First-principles data

SCC-DFTB (tight binding) run on BC8 C finished: volume = 5.6 Å³/atom; vs experimental value: C (Fd-3m): volume = 5.67 Å³/atom (313 K, diffraction)
DFT (PBEsol) run on intermetallic CoFe (space group Pm-3m), uniaxial [111] strain of +2% finished: volume = 11.1 Å³/atom; vs experimental value: unstrained CoFe (Pm-3m): volume = 11.66 Å³/atom (diffraction)
SevenNet-0 (machine-learned potential) run on 4H-Ag (space group P63/mmc) finished: volume = 18.1 Å³/atom; vs experimental value: volume = 18.04 Å³/atom (diffraction)
DFT-LDA run on In2ClI (space group Amm2), (001) in-plane biaxial strain of +1.2% finished: volume = 30.4 Å³/atom
SevenNet-l3i5 (machine-learned potential) run on Al2SbBi (space group P-4m2) finished: volume = 32.1 Å³/atom
DFT (PBEsol) run on yttrium indium aluminum nitride Y3In2Al3N8 (space group Cm) finished: volume = 11.7 Å³/atom
PET-MAD-S 1.6 (machine-learned potential) run on intermetallic AlZn (space group P4/mmm) finished: volume = 15.7 Å³/atom
PET-MAD-S 1.6 (machine-learned potential) run on Pd8Pb3Si (space group P-6m2), at 8 GPa finished: volume = 16.3 Å³/atom
DFT (PBE) run on B2 CoAl (space group Pm-3m), +2% biaxial strain in the (001) plane finished: volume = 11.9 Å³/atom
DFT (PBEsol) run on intermetallic AuScPb2 (space group Fm-3m) finished: volume = 23.3 Å³/atom
PET-OMat-S (machine-learned potential) run on intermetallic Ni3Ag3Al2 (space group Pmm2), (001) in-plane biaxial strain of +1% finished: volume = 14.2 Å³/atom
rigid-ion Morse (force field) run on Mg2SnGeO6 (space group Cm), (100) in-plane biaxial strain of +1.6% finished: volume = 12.1 Å³/atom